Simulation summary

Calculations on a (100) slab of AlBN₂ (P4̄m2, tetragonal) (7.0 Å slab) with HSE06 yield a theoretical smallest direct gap of 3.711 eV.
Calculations on Ge_P in SrTiP₂O₈ (C2/c, monoclinic) (1 of 8 replaced) with revPBE0 yield a theoretical gap between filled and empty levels of 3.048 eV, a net spin moment of the cell of 1 μB and a largest spin moment on one atom of 0.795 μB.
With HSE06, we obtain for CdGeP₂ (Cm, monoclinic) a density of states within about 0.4 eV of the Fermi level of 0.144 states/eV per atom.
Calculations on the (100) surface of Sr3Al2Sn2 (Immm) (11.1 Å film) with PET-OMat-S (machine-learned potential) yield a surface energy of 0.71 J/m².
Calculations on a (101̄0) slab of NbFe₃Ga₂ (P3̄m1, trigonal) (7.1 Å slab) with PBEsol yield a net magnetic moment of 0.57 μB per atom.
Calculations on the (010) surface of Au3CuGa2 (Pmmn) (10.7 Å film) with PBEsol yield a density of states within about 0.2 eV of the Fermi level of 0.331 states/eV per atom.
With LDA, we obtain for As_N (next to 2 Ge) in Y₂ZnGeN₄ (Pm, monoclinic) (1 of 16 replaced) a theoretical widest gap near the Fermi level of 0.905 eV and a theoretical gap between filled and empty levels of 0.905 eV.
With HSE06, we obtain for a (100) slab of K₂S₃ (Cmc2₁, orthorhombic) (7.2 Å slab) an electron affinity of 2.38 eV.
With PET-OMat-S (machine-learned potential), we obtain for Al_Sn in SnSiC₂ (R3m, rhombohedral) (1 of 7 replaced) a substitution energy of -1.53 eV.
Calculations on Sn_Pt⁰ in PtSnS (Pca2₁, orthorhombic) (pure-element reservoirs, 24-atom supercell) with HSE06 (remark: doubtful: it includes the strain energy of another functional's geometry) yield a formation energy of 2.87 eV.
With PBEsol, we obtain for the (311) surface of TaW (Fd-3m) (5.8 Å film) a surface energy of 3.74 J/m².
Calculations on MgZn₄O₅ (Immm, orthorhombic) with BLYP yield a theoretical smallest direct gap of 1.552 eV. Measurements on Zn0.8Mg0.2O (alloy, Fm-3m) find a smallest direct gap of 4.73 eV (film, abstract says band gap).
Calculations on MgNbPt₂ (P4/mmm, tetragonal) with MS-PBEl yield a density of states within about 0.2 eV of the Fermi level of 0.383 states/eV per atom.
Calculations on Zn_Ga (3-fold site) in GaB₃N₂P₂ (Cm, monoclinic) (1 of 4 replaced) with LDA yield a density of states within about 0.4 eV of the Fermi level of 0.052 states/eV per atom.
With PBEsol, we obtain for CsLaPbF₆ (P321, trigonal) a mean electron effective mass of 0.79 electron masses.
With vdW-DF-cx, we obtain for HfTiVSe₆ (Cm, monoclinic) a net magnetic moment of 0.13 μB per atom.
With MACE-MPA-0 (machine-learned potential), we obtain for Ti2Cu3Al (P63/mmc) a bulk modulus of 132 GPa.
With r2SCAN, we obtain for N substituting for Si in BaSi2 (P4332) (1 in 32) a substitution energy of 1.83 eV.
Calculations on the (100) surface of θ-Al2O3 (C2/m) (11.5 Å film) with r2SCAN yield a mean distance to the nearest neighbour of 1.783 Å, a distance between the film's outermost nuclei of 9.594 Å and a shortest distance between two atoms of 1.746 Å.
Calculations on ScZr₅Ru₄ (P4/mmm, tetragonal) with PBEsol (remark: without LO-TO splitting) yield a highest zone-center phonon frequency of 265 cm⁻¹.
Calculations on the (100) surface of ScAgSe2 (P212121) (6.0 Å film) with MACE-MPA-0+D3(BJ) (machine-learned potential) yield a surface energy of 0.85 J/m².
With PBEsol, we obtain for a (001) slab of Cd₂CuP₂O₈ (P1̄, triclinic) (13.0 Å slab) a surface energy of 0.36 J/m².
With r2SCAN, we obtain for a (110) slab of CuInSn₂ (P4/mmm, tetragonal) (9.1 Å slab) a mean distance to the nearest neighbour of 2.843 Å, a distance between the film's outermost nuclei of 7.064 Å and a shortest distance between two atoms of 2.642 Å.
With LDA, we obtain for Cd substituting for Y in M'-YTaO4 (P2/c) (1 in 4) a net spin moment of the cell of 0.967 μB and a largest spin moment on one atom of 0.131 μB.